1. triclinic CdHg₂MgGe₂Si₂P₈ in P1: r2SCAN meta-GGA calculated direct band gap 1.62 eV
2. monoclinic Al₃SbI₆ in P2₁: HSE06 hybrid DFT calculated direct band gap 3.36 eV
3. monoclinic Ca₂ZnAlO₇P in P2₁: HSE06 hybrid DFT calculated direct band gap 5.94 eV
4. SrLuGa3S7 in P31c: HSE06 hybrid DFT calculated direct band gap 3.37 eV
5. monoclinic Bi₂Sr₅Te₂ in P2₁: HSE06 hybrid DFT calculated direct band gap 1.63 eV, calculated band gap including spin-orbit coupling 1.19 eV
6. Hf3SnO8 in C2/c: r2SCAN meta-GGA calculated direct band gap 4.75 eV
7. orthorhombic Ag₂GeS₃ in Cmc2₁: HSE06 hybrid DFT calculated direct band gap 1.86 eV, calculated band gap including spin-orbit coupling 1.68 eV, ρ_calc 4.69 g/cc, energy relative to the most stable decomposition products -8 meV per atom; vs measured: smallest direct gap 2.13 eV (powder, UV-vis diffuse reflectance), band gap 2.04 eV (powder, UV-vis diffuse reflectance), density 4.828 g/cm³ (orthorhombic, calculated from lattice parameters, X-ray)
8. tetragonal Hg₄MgTe₅ in I-4m2: r2SCAN+rVV10 calculated direct band gap 0.10 eV